First-principles data

Within GGA-PBEsol, trigonal Y2In3Ga3Sb8 (space group P3m1, #156) is found to have a volume of 34 Å³/atom.
Ti4NiCu (space group P4/mmm) was studied in DFT-LDA, where its volume equals 14 Å³/atom.
monoclinic hafnium(IV) nitride (space group C2/m, #12) was studied in vdW-DF2, where its volume equals 14 Å³/atom. In experiments on Hf3N4 (I-43d), the volume is 10.75 Å³/atom (diffraction).
Within r²SCAN+SOC, hexagonal LaPt4Zn (space group P-6m2, #187) is found to have a volume of 18 Å³/atom.
Within OFR2, trigonal Rb2AgRhH6 (space group P-3m1, #164) is found to have a volume of 16 Å³/atom.
Within SevenNet-0+D3(BJ) (machine-learned potential), tetragonal Cs2O8IBr (space group I-4m2, #119) is found to have a volume of 22 Å³/atom.
Within MACE-MPA-0 (machine-learned potential), WAu5 (space group Cmmm) is found to have a volume of 18 Å³/atom.
Within r²SCAN, tetragonal europium dicarbide (space group I4/mmm, #139) (+3% (001) biaxial strain) is found to have a volume of 18 Å³/atom. Experiment gives unstrained EuC2 (C2/c) a volume of 18.70 Å³/atom (298 K, diffraction).
monoclinic Sr4TiSnO8 (space group C2/m, #12) was studied in rigid-ion Morse (force field) (remark: doubtful), where its volume equals 14 Å³/atom.
Within r²SCAN+SOC, tetragonal Ti2Ge (space group P4/nmm, #129) is found to have a volume of 16 Å³/atom.
TiTaMo2 (space group F-43m) was studied in vdW-DF3-opt2, where its volume equals 16 Å³/atom.
cubic Cs2KRhCl6 (space group Fm-3m, #225) was studied in r²SCAN, where its volume equals 30 Å³/atom.